First-principles data

[HSE06] Pb₃CdTe₄ (C2/m): theoretical smallest direct gap = 1.436 eV
[SOGGA] Ge₃Si₁₁ (I-4m2) (remark: doubtful: it includes the strain energy of another functional's geometry): energy of formation = 0.01 eV per atom
[PBEsol] Fe₂Ni₃Pd (P4/mmm): lowest optical phonon at the zone centre (negative if imaginary) = 97.78 cm⁻¹
[MACE-MPA-0 (machine-learned potential)] In₃GaAs₃Sb (Pmm2), on the lattice of In3GaP3Sb: lowest optical phonon at the zone centre (negative if imaginary) = 30.72 cm⁻¹
[PBEsol] CaCu₂Te₂ (P-3m1): energy of formation = -0.61 eV per atom
[HSE06] La5YSc2O12 (P1): energy of formation = -3.60 eV per atom
[SOGGA] Rh₂Cd₃AuZn₆ (I4mm): energy of formation = -0.15 eV per atom
[r2SCAN] antiperovskite Ca₃SnO, +0.75% biaxial strain in the (111) plane: volume = 22.6 Å³ per atom [expt.: unstrained Ca3SnO (Pm-3m): volume = 22.59 Å³/atom (diffraction)]